Calculated properties

At the GGA-PBEsol level, MnFe3 (Pmmn) shows a largest atomic spin magnetic moment of 0.001 Bohr magnetons. At the DFT-LDA level, FeBr3 (No. 148) (at 0.5 GPa) shows a largest atomic spin magnetic moment of 3.748 Bohr magnetons. Measurements on FeBr3 (R-3) at ambient pressure find an ordered moment of 4.9 μB (single crystal, for Fe, 4.8 K, single-crystal neutron diffraction).